Simulation summary

HSE06@PBE gives BeSeTeZn (P3m1) (-3% biaxial strain in the (0001) plane) a calculated bandgap energy of 1.69 eV.
DFT-LDA gives the Ir-Rh-Co compound IrRh2Co9 (P-62m) (+2.25% biaxial strain in the (0001) plane) a calculated bandgap energy of 0.00 eV.
DFT (PBEsol) predicts that ordered CuIn0.5Al1.5 (Fmm2) (+2.25% shear strain between [001] and [010]) has a calculated bandgap energy of 0.00 eV.
DFT (PBE) predicts that the lithium copper zirconium sulfide LiCuZrS3 (Cmcm) (+0.75% biaxial strain in the (001) plane) has a calculated bandgap energy of 0.56 eV.
DFT (PBE) predicts that GaAlAs2 (C222) has a calculated bandgap energy of 0.95 eV.
GLLB-SC gives Mg2S3SeZn2 (Amm2) (+2% biaxial strain in the (100) plane) a calculated bandgap energy of 3.47 eV.
DFT (PBE) gives a nanosheet of Bi2GeTe4 (+1.5% biaxial strain in its plane) a calculated bandgap energy of 0.17 eV.
DFT (PBE) gives cubic SZO a calculated bandgap energy of 3.33 eV.
HSE06@PBE gives Cd2ZnCl6 (C2/m) (+0.8% biaxial strain in the (010) plane) a calculated bandgap energy of 4.90 eV.
HSE06@PBE predicts that KLaSn2O6 (P4/mmm) (+3% uniaxial strain along [001], other dimensions held) has a calculated bandgap energy of 2.76 eV.
r2SCAN meta-GGA gives ordered Ta0.5Nb0.5C (C2/m) (+0.8% uniaxial strain along [001]) a calculated bandgap energy of 0.00 eV.
mBJ predicts that the zinc indium aluminum oxide Zn2InAl3O8 (R-3m) (+1.2% shear strain between [1-100] and [0001]) has a calculated bandgap energy of 4.73 eV.
optB88-vdW predicts that Hf5S6Se4 (P-3m1) (P-3m1 order with 20% unlike pairs) (remark: doubtful: the gap is so narrow that the bands may be crossed or inverted) has a calculated bandgap energy of 0.14 eV. Measurements on HfS1.2Se0.8 (alloy, CdI2-type layered hexagonal, P-3m1) find a band gap of 1.66 eV (300 K, optical absorption).
rev-vdW-DF2 predicts that the manganese niobium iodide MnNbI6 (P-31m) has a calculated bandgap energy of 0.00 eV.
HSE06@PBE predicts that the magnesium zinc oxide MgZn2O3 (Cmc21) (+0.8% uniaxial strain along [010]) has a calculated bandgap energy of 3.06 eV. As measured, MgZn2O3 (alloy, P63mc) has a band gap of 3.99 eV (film, optical transmission).
HSE06+D3(BJ) predicts that the beryllium zinc sulfide BeZnS2 (R3m) (+3% biaxial strain in the (0001) plane, other dimensions held) has a calculated bandgap energy of 4.10 eV.
r2SCAN meta-GGA predicts that the copper aluminum titanium oxide CuAlTi2O6 (R3) (-0.75% biaxial strain in the (0001) plane) has a calculated bandgap energy of 1.12 eV.
DFT-LDA gives the cadmium tin oxide CdSnO2 (P4mm) (on the lattice of MgSnO2) a calculated bandgap energy of 0.36 eV.
r2SCAN meta-GGA gives the yttrium scandium indium nitride YSc4InN6 (Cm) (+1% biaxial strain in the (100) plane) a calculated bandgap energy of 0.85 eV.
r2SCAN+D3(BJ) gives stannite-type Cu2HgSiTe4 a calculated bandgap energy of 0.29 eV.
HSE06@PBE predicts that Ge3Si3N8 (R3) (-1.2% biaxial strain in the (0001) plane) has a calculated bandgap energy of 4.59 eV.
HSE06@PBE predicts that magnesium sulfate (MgSO4) (Cmcm) has a calculated bandgap energy of 7.74 eV.
DFT (PBEsol) predicts that B11 AgTi (P4/nmm) (at 1.5 GPa) has a calculated bandgap energy of 0.00 eV.
DFT (PBEsol) predicts that ordered ZnSe0.5Te0.5 (R3m) has a calculated bandgap energy of 0.53 eV. Measurements on ZnSe0.5Te0.5 (alloy, F-43m) find a band gap of 2.3 eV.